Calculated properties

| Formula | Method | a [Å] | observed |
|---|---|---|---|
| Heusler NbNi2Sn | DFT (PBEsol) | 6.118 | a = 6.157 Å (experimental value quoted from Waki et al.) |
| FeSi-type cobalt monosilicide | optB88-vdW | 4.441 | a = 4.447 Å (FeSi type (B20), X-ray diffraction) |